crystal, space group, case, functional, remark, result, measured
HfSi5N8, Pm, -, DFT (PBE), doubtful: it includes the strain energy of another functional's geometry, ΔE_f -1.1 eV per atom, -
In4TeSe2S, P3m1, -, vdW-DF-cx, -, volume per atom 30 Å³ per atom, -
ZrSnS4, -, sheet, DFT (PBE), -, unit cell dimension a 3.679 Å; b lattice parameter 6.477 Å; average nearest-neighbor distance ⟨d_NN⟩ 2.572 Å; separation of the outermost nuclei along the surface normal 2.931 Å; minimum first-shell distance around S 2.568 Å; distance from sulfur to the furthest atom in its first coordination sphere 2.648 Å, -
rutile GeO2, P42/mnm, ε_biax = -0.5% in the (001) plane, PBE+D3(BJ)-ATM, -, electron effective mass m* 0.22 m0, -
omeiite (OsAs2), -, -, DFT (PBEsol), -, distance from osmium to the furthest atom in its first coordination sphere 2.483 Å, -
Mg2SSe, P3m1, "+2% [0001] uniaxial strain, lateral dimensions fixed", DFT (PBEsol), -, static k value 7, -
orthorhombic PtSi, Pnma, -, SCAN, -, electronic DOS in a window of about ±0.2 eV centered on the Fermi energy 0.229 states/eV per atom, -
VMn3O8, Pmmm, +1% biaxial strain in the (010) plane, DFT-LDA, -, computed bandgap 0.0 eV, -
titanium nickel antimonide TiNi2Sb, P63/mmc, -, DFT (PBEsol), -, volume per atom 14 Å³ per atom, -
Mo2CoS4, C2/m, "+1.5% biaxial strain in the (001) plane, other dimensions held", GFN1-xTB (tight binding), -, electronic DOS in a window of about ±0.2 eV centered on the Fermi energy 0.826 states/eV per atom; strain energy E_s 5.188 meV atom⁻¹; half-trace of the in-plane stress tensor (compression negative) 2.807 GPa, -
MnFe2Co intermetallic, Cmmm, "(100)-plane biaxial strain: +4.5%, cell clamped out of plane", SCAN, -, electronic DOS in a window of about ±0.2 eV centered on the Fermi energy 0.793 states/eV per atom; mean Fermi speed 3.476 10⁵ m/s; spin polarisation in the vicinity of the Fermi level -42.70 %; maximum spin magnetic moment on a single atom 3.077 μ_B, -
WAg, Cmme, -, MS2, -, electronic DOS in a window of about ±0.2 eV centered on the Fermi energy 0.477 states/eV per atom; mean Fermi speed 5.715 10⁵ m/s, -
copper indium aluminum oxide Cu3In2AlO6, C2/m, +2% axial strain in the [100] direction, DFT (PBEsol), -, strain energy E_s 3.896 meV atom⁻¹; stress along the uniaxial loading direction (positive for tension) 5.228 GPa, -
CoAl3 intermetallic, P-6m2, -, revPBE, -, electronic DOS in a window of about ±0.2 eV centered on the Fermi energy 0.592 states/eV per atom; mean Fermi speed 3.955 10⁵ m/s; spin polarisation in the vicinity of the Fermi level -12.20 %; maximum spin magnetic moment on a single atom 0.458 μ_B, -
Fe7Pt, Cmmm, -, optB88-vdW, -, electronic DOS in a window of about ±0.2 eV centered on the Fermi energy 0.904 states/eV per atom; spin polarisation in the vicinity of the Fermi level -1.60 %; maximum spin magnetic moment on a single atom 2.683 μ_B, -
H2ZnSO5, P-1, -3.6% biaxial strain in the (100) plane, r2SCAN meta-GGA, -, volume per atom 9 Å³ per atom, unstrained H2ZnSO5 (C2/c): volume = 9.83 Å³/atom (diffraction)
GaB3As4, P3m1, -, DFT-LDA, -, computed bandgap 0.0 eV, -
tetragonal HfO2, -, -1% axial strain in the [001] direction, DFT (PBE), -, strain energy E_s 1.214 meV atom⁻¹; stress along the uniaxial loading direction (positive for tension) -2.863 GPa, -
tantalum oxide Ta2O5, I4/mmm, under 2.5 GPa, DFT (PBEsol), -, volume per atom 19 Å³ per atom, Ta2O5 (Pmmm) at ambient pressure: volume = 12.73 Å³/atom (diffraction)
Ag4AsF, R-3m, -, PET-MAD-S 1.6 (machine-learned potential), -, elastic stiffness c11 106.8 GPa; elastic stiffness c12 83.09 GPa; elastic stiffness c13 43.49 GPa; elastic stiffness c33 168.1 GPa; elastic stiffness c44 -1.41 GPa, -
B3AlN2P2, P3m1, -, RPBE, -, hole effective mass (harmonic mean over directions) 0.391 m0, -
SiSn, C2/m, -, HSE06@PBE, -, computed minimum direct energy gap 0.871 eV, -
zinc hafnium tin oxide Zn2HfSnO6, R3, ε_biax = -2% in the (0001) plane, DFT (PBEsol), doubtful, half-trace of the in-plane stress tensor (compression negative) -6.853 GPa, -
tantalum arsenide TaAs2, I4/mmm, -, rev-vdW-DF2, -, ΔE_f -0.2 eV per atom, -
magnesium aluminum oxide MgAl2O4, Imma, "(010)-plane biaxial strain: +2.4%, cell clamped out of plane", DFT (PBE), without LO-TO splitting, top zone-centre optical mode 697 cm-1, "unstrained MgAl2O4 (cubic spinel, Fd-3m): highest zone-centre phonon = 768 cm⁻¹ (single crystal, confocal Raman)"
molybdenum rhenium sulfide Mo3ReS8, P-6m2, under 0.5 GPa, PBE+D3(BJ), -, volume per atom 17 Å³ per atom, -
pre-perovskite PbTiO3, I4/m, -, DFT (PBE), -, electron effective mass m* 1.11 m0, -
Fe3Co3Pt2 intermetallic, Pmmm, -, optB88-vdW, -, ΔE_f -0.1 eV per atom, -
A-type Y2O3, -, under 5 GPa, DFT (PBE), -, hole effective mass (harmonic mean over directions) 0.885 m0, -
magnesium zinc oxide Mg2ZnO3, P-3m1, ε_biax = -1.2% in the (0001) plane, r2SCAN meta-GGA, -, strain perpendicular to the (0001) plane 0.588 %, -
B2AsSb, P-4m2, -, DFT (PBE), -, ΔE_f 0.2 eV per atom, -
Ti6AlSiC4, P-6m2, ε_biax = +2% in the (0001) plane, PET-OMat-S (machine-learned potential), -, strain energy E_s 11.10 meV atom⁻¹; half-trace of the in-plane stress tensor (compression negative) 6.911 GPa, -